Computed values

Zn2Ga2O5 (space group P63/mmc) / r2SCAN / average volume per atom 10.9 Å^3/atom
Ti₆CN₂ (space group No. 136) / r2SCAN / average volume per atom 12.5 Å^3/atom
calcium bismuth chromium oxide Ca₂BiCrO₆ (space group No. 36) / r2SCAN+rVV10 / average volume per atom 14.3 Å^3/atom
niobium cobalt silicide NbCoSi (space group No. 62) / r2SCAN / average volume per atom 13.2 Å^3/atom
intermetallic Sc₂Rh₃In (space group No. 166) / r2SCAN / average volume per atom 17.6 Å^3/atom
scandium technetium carbide Sc₂Tc₂C₃ (space group No. 12) / r2SCAN / average volume per atom 12.6 Å^3/atom
Mg₂Ir₅GeB₂ (space group No. 127) / r2SCAN / average volume per atom 12.9 Å^3/atom
Ag₁₆Cu₈P₈PoS₃₁ (space group No. 1) / r2SCAN / average volume per atom 20.2 Å^3/atom
PdTeI (space group P42/mmc) / r2SCAN / average volume per atom 30.4 Å^3/atom
niobium selenide Nb₂Se (space group No. 12) / r2SCAN+rVV10 / average volume per atom 18.6 Å^3/atom [experiment: volume 18.51 Å³/atom (diffraction)]
WSi₁₅N₃₂ (space group No. 148) / r2SCAN / average volume per atom 7.5 Å^3/atom
barium ruthenium vanadium oxide Ba₂₄RuV₇O₄₀ (space group No. 119) / r2SCAN+U / average volume per atom 17.6 Å^3/atom